* K2CdBr4 (space group C2/m): DD-r2SCANH calculated band gap 5.60 eV
* ordered Ba0.5Sr0.5Al2S2Se2 (space group C222), under an applied pressure of 6 GPa: HSE06 calculated band gap 4.27 eV
* YAlAs2 (space group P3m1): rSCAN calculated band gap 1.29 eV
* ordered K0.5Rb0.5TlO (space group Cm), -1.6% isotropic strain within the (010) plane: TPSSh calculated band gap 1.85 eV
* LaWN3 (space group Pm): HSE06 (remark: doubtful) calculated band gap 0.59 eV; vs experiment: LaWN3 (R3c): band gap 1.2 eV (powder)
* Hf4ZnC2S (space group P-6m2), fixed Hf4ZnN2S cell: LDA calculated band gap 0.00 eV
* NaAuS (space group Cmcm): HSE06 calculated band gap 2.95 eV
* MnGa (space group P213), under an applied pressure of 15 GPa: PBEsol+DMFT calculated band gap 0.00 eV
* PbCr2I6 (space group C2/m): PBEsol+DMFT calculated band gap 0.86 eV
* BAl2N3 (space group Cc): PBE0-1/3 calculated band gap 5.59 eV
* In2B2P3Sb (space group R3m): SCAN calculated band gap 0.00 eV
* L12 Ni3Sn: HISS calculated band gap 0.00 eV; vs experiment: Ni3Sn (P63/mmc): band gap 0 eV (a metal, no gap)
* Cs2SiF6 (space group Fm-3m): WC calculated band gap 7.10 eV
* Ba2ZnF6 (space group P-3m1): LDA calculated band gap 6.30 eV
* MgAgCl3 (space group P-31m): HSEsol calculated band gap 4.49 eV
* Hf3TaC4 (space group I4/mmm): WC calculated band gap 0.00 eV